Simulation summary

r²SCAN run on ZrS2 (zirconium sulfide) (space group Fd-3m) finished: B0 = 44 GPa [experimental value: ZrS2 (P-3m1): bulk modulus 32.7 GPa (powder, synchrotron XRD without pressure medium)]
r²SCAN run on Mg2CoPt9 (space group P4/mmm) finished: theoretical VBM–CBM gap = 0.0 eV
r²SCAN run on Na3Y3MnS8 (sodium yttrium manganese sulfide) (space group R-3m) finished: me* (DOS) = 1.1 m_0, NC (300 K) = 2.9e+19 cm^-3, energy separation to the next conduction band of the same spin = 0.27 eV, hole effective mass mh* = 1.1 m_0, valence band DOS mass = 2.4 m_0, effective density of states for holes at T = 300 K = 9.3e+19 cm^-3
r²SCAN run on SrIn2O4 (strontium indium oxide) (space group Pnma) finished: average net Bader charge per Sr atom = 1.59 e, average net Bader charge per In atom = 1.91 e, average net Bader charge per O atom = -1.35 e
HSE06 run on Cs2SrTiCl6 (space group Fm-3m) finished: theoretical Eg (direct) = 2.76 eV
r2SCAN shifted to the HSE06 gap run on BaPuF6 (barium plutonium fluoride) (space group Fm-3m) finished: threshold energy for direct absorption of 10 per micrometer = 7.75 eV, absorption coefficient at 589 nm from direct transitions = 0.00 per μm, ideal PCE at 0.5 μm absorber thickness (direct transitions only) = 0.0 %
r²SCAN run on Ba2Pd4In3Ga (space group P-4m2) finished: absorptive part of the interband relative permittivity at 0.5 eV = 78, absorptive part of the interband relative permittivity at 0.75 eV = 48, absorptive part of the interband relative permittivity at 1 eV = 39, absorptive part of the interband relative permittivity at 1.25 eV = 28, absorptive part of the interband relative permittivity at 1.5 eV = 21, absorptive part of the interband relative permittivity at 2 eV = 11
r²SCAN run on Ca7Al13 (space group P-3m1) finished: cell volume per atom = 22 A^3/atom